DFT results

| Crystal | Symmetry | System | experiment | Theory | Remark | Result |
|---|---|---|---|---|---|---|
| MgCdSe2 | P4/mmm, no. 123 | - | - | HSE12s | - | computed lowest direct bandgap 1.521 eV |
| Lu2ScAuO6 | P-1, no. 2 | - | - | SevenNet-0 (machine-learned potential) | without LO-TO splitting | top zone-centre optical mode 614 cm-1 |
| Pb2Zn2SSe3 | R3m, no. 160 | - | - | PBEsol | doubtful | average ε_∞ 9.252; orientationally averaged refractive index in the long-wavelength limit 3.042 |
| Ta6S | P-1, no. 2 | - | - | MS1 | doubtful: it includes the strain energy of another functional's geometry | heat of formation -0.22 eV/atom |
| Mg2TiSiN4 | Pm, no. 6 | - | - | PBEsol | - | ΔE relative to the Pmn21 configuration 22.98 meV/atom |
| Cd4SeSTe2 | Aem2, no. 39 | - | - | Stillinger-Weber (force field) | - | lowest Γ-point phonon frequency excluding acoustic modes (imaginary reported as negative) 61.27 cm-1 |
| CO2 | P4_2/mnm, no. 136 | at 1.5 GPa | - | TASK | - | average electron effective mass 2.32 m0 |
| Mg2Mn2S3Se | Cm, no. 8 | - | - | TASK | - | magnetic moment per atom 0.00 μB/atom |
| weberite-type La3NbO7 | Pnma, no. 62 | - | - | PBEsol | without LO-TO splitting | top zone-centre optical mode 815 cm-1 |
| Cr5Fe3 | Cmmm, no. 65 | - | - | r²SCAN | doubtful | compression modulus 110 GPa |
| CrMnAs2 | Pmn2_1, no. 31 | biaxial ε_∥ = +1%, (100) plane | - | PBEsol | - | a 3.210 Å; b lattice parameter 5.618 Å; unit cell dimension c 6.171 Å; mass per unit volume 7.663 g/cm³; mean NN distance 2.369 Å; min. Cr–1NN distance 2.369 Å |
| NpSeO5 | - | sheet | - | PBEsol+U+D3(BJ) | - | magnetic moment per atom 0.14 μB/atom |
| SrSb4O6Br2 | I4/mmm | +0.75% biaxial strain in the (001) plane | - | PBEsol | - | computed band gap 0.00 eV |
| Sc4AgNi2Cd | R-3m, no. 166 | - | - | r²SCAN | - | average volume per atom 18.2 Å3/atom |
| TiPdNi2Ge2 | P4mm | - | - | PBEsol+SOC | - | magnetic moment per atom 0.00 μB/atom |
| UPb3 | P4/mmm, no. 123 | - | UPb3 (Pm-3m): volume = 27.49 Å³/atom (diffraction) | r²SCAN | - | average volume per atom 28.8 Å3/atom |
| Ti3SSe5 | Cm, no. 8 | - | - | MGGAC | - | DOS within ~0.2 eV of E_F 0.118 states/eV per atom |
| ZrRuFeSi | F-43m, no. 216 | - | - | PBEsol | - | lowest Γ-point phonon frequency excluding acoustic modes (imaginary reported as negative) 236.3 cm-1 |
| MgIn7La4Pt2Li2 | P1, no. 1 | biaxial ε_∥ = -1.5%, (001) plane | - | r²SCAN | doubtful | min. Li–1NN distance 2.742 Å |
| Hf4TiPt3 | Cmmm, no. 65 | - | - | PBEsol | - | DOS within ~0.2 eV of E_F 1.168 states/eV per atom |
| B1 CdTe | - | biaxial ε_∥ = +1.5%, (110) plane | unstrained CdTe (F-43m): volume = 34.01 Å³/atom (diffraction) | SCAN | - | average volume per atom 28.3 Å3/atom |
| Fr2KAlCl6 | Fm-3m, no. 225 | - | - | r²SCAN | - | average volume per atom 30.6 Å3/atom |
| BaAl4O7 | C2/c | - | - | MACE-MPA-0 (machine-learned potential) | - | lowest Γ-point phonon frequency excluding acoustic modes (imaginary reported as negative) 66.65 cm-1 |
| SnSSe | P6_3mc, no. 186 | - | - | HSE06 | - | computed lowest direct bandgap 1.753 eV |